- PdPb2 (I4/mcm, No. 140): revPBE longitudinal speed of sound 2.62 km/s, transverse speed of sound 1.14 km/s, Debye temperature 130 K [measured: Debye temperature 147 K (single crystal, calorimetric, normal-state low-temperature specific heat)]
- GaN (gallium(III) nitride): HSE (remark: of the electrons alone, at long wavelengths) refractive index 2.26, birefringence 0.0305 [measured: refractive index 2.29 (300 K, infrared)]
- TlPbI3 (Cmcm): RPBE formation energy -0.69 eV/atom
- omeiite (OsAs2) (Pnnm): r2SCAN-L formation energy -0.21 eV/atom